ordered LaInZnTe0.5Se2.5 [No. 6] / GGA-PBEsol / cell volume per atom 29.6 Å³ per atom
Ru2RhCoAl4 [No. 160], substitutional copper impurity at the ruthenium site (Cu_Ru) (8-fold site), site fraction 1/8 / HSE / degree of spin polarisation around E_F -9.44 % / maximum local spin moment 1.585 Bohr magnetons
Ta2AuAl (100) surface [No. 139], 9.7 Å thick film / GGA-PBEsol / surface energy per unit area 2.42 J m-2
PtNiGe2 [P21/m] / PBEsol+DMFT / calculated electronic band gap 0.00 eV
SrMg2Zn9 [C2/m] / HSE / electronic DOS in a window of about ±0.4 eV centered on the Fermi energy 0.257 states/eV per atom
ordered InP0.5As0.5 [No. 123] / BEEF-vdW / electronic DOS in a window of about ±0.4 eV centered on the Fermi energy 0.541 states/eV per atom
CoAuIn3 [No. 156] / HISS / electronic DOS in a window of about ±0.2 eV centered on the Fermi energy 0.227 states/eV per atom
TlCrVI6 [P312] / MACE-MPA-0 (machine-learned potential) / cell volume per atom 40.0 Å³ per atom
Ru3Rh2Co7 [No. 156] / HSE (remark: doubtful) / heat of formation -0.04 eV/atom
LaPtGe3 (110) surface [No. 10], 12.0 Å thick film / GGA-PBEsol / electronic DOS in a window of about ±0.2 eV centered on the Fermi energy 0.365 states/eV per atom
Mn2FeGa, (110) film, approximately 8 Å thick, with Sn on the outermost Ga sites / GGA-PBEsol (remark: doubtful: the cells may be in different spin or electronic states, so their differences needn't come from the stated change) / magnetic moment 0.46 μB/atom
Ca2ZnO3 [No. 36] / GGA-PBEsol / compression modulus 100 GPa
Ni2Si [No. 225] / MACE-MPA-0 (machine-learned potential) / heat of formation -0.40 eV/atom [expt.: Ni2Si (Pnma): formation enthalpy -141 kJ/mol, or -0.486 eV/atom (thermochemical value of Oelsen and Samson-Himmelstjerna)]
CsCdVCl6 [P312] / HSE / calculated highest occupied to lowest unoccupied eigenvalue gap 2.883 eV / maximum local spin moment 1.885 Bohr magnetons
BaAg2Al (11-20) surface [No. 166], 11.4 Å thick film / HISS+SOC (remark: doubtful: it includes the strain energy of another functional's geometry) / surface energy per unit area 0.78 J m-2
SrAu2In [No. 194] / r²SCAN / heat of formation -0.64 eV/atom
TaPd2Cu (110) surface [No. 123], 4.0 Å thick film / rMS-RPBEl / electronic DOS in a window of about ±0.2 eV centered on the Fermi energy 0.905 states/eV per atom
Au6AgSn8 [R-3], (11-20) surface, 8.1 Å film / HISS / work function 4.44 eV
Ruddlesden-Popper Sr2TiO4 [I4/mmm], (100) surface, 5.8 Å film / HSE / IP 4.62 eV
Hf2PtGe2 (010) surface [No. 12], 8.1 Å thick film / GGA-PBEsol / work function 4.54 eV
FeBi2O6 [No. 136], substitutional titanium impurity at the bismuth site (Ti_Bi), site fraction 1/8 / GGA-PBEsol / electronic DOS in a window of about ±0.4 eV centered on the Fermi energy 0.382 states/eV per atom / degree of spin polarisation around E_F -19.47 % / M_tot per cell 8.629 Bohr magnetons / maximum local spin moment 1.891 Bohr magnetons
orthorhombic BeSiN2 [Pna21], Sb substituting for Be, 1 in 8 / HSE (remark: doubtful: differences from other cells or methods may come from unequal k-meshes, smearings or other settings) / maximum local spin moment 0.175 Bohr magnetons
Nb2Pt, (101) film, about 12 Å thick, with Hf for the outermost Nb / HSE / calculated electronic band gap 0.00 eV
MgLa3In12 [P4/mmm] / GGA-PBEsol / electronic DOS in a window of about ±0.4 eV centered on the Fermi energy 0.460 states/eV per atom
Cd2Zn4S5Se [Cm], neutral Zn-on-Cd antisite (next to 4 S), 36-atom cell / r²SCAN / calculated max. energy gap near E_F 1.780 eV / calculated highest occupied to lowest unoccupied eigenvalue gap 1.780 eV
MgY2S3 (110) surface [No. 139], 10.7 Å thick film / vdW-DF3-opt2 / electronic DOS in a window of about ±0.2 eV centered on the Fermi energy 0.373 states/eV per atom
SrCaGaSi [No. 38], neutral vacant strontium site (Va_Sr), 28-atom cell, μ_i = μ_i(pure element) / PET-OMAD-S (machine-learned potential) / defect formation enthalpy ΔH_f 2.46 eV
Zr2TiSe3Te3 [Cm], Br substituting for Se (next to 3 Zr), 1 in 9 / rVV10 / substitutional energy -0.43 eV
NbIrNi4 [F-43m], neutral Ir vacancy, 24-atom cell / r²SCAN / average outward displacement of the defect's nearest neighbors 0.000 angstrom / largest displacement of a host atom 0.035 angstrom
Ta4Mo3 [R-3m], (0001) surface, 13.1 Å film / HSE / work function 3.72 eV
TaRh3 (0001) surface [No. 194], 13.3 Å thick film / r2SCAN+D3(BJ) / work function 4.98 eV
Sn3Ge8C3 [No. 8], neutral vacant carbon site (Va_C) (site 1 of 3), 42-atom cell, μ_i = μ_i(pure element) / GGA-PBEsol / defect formation enthalpy ΔH_f -1.38 eV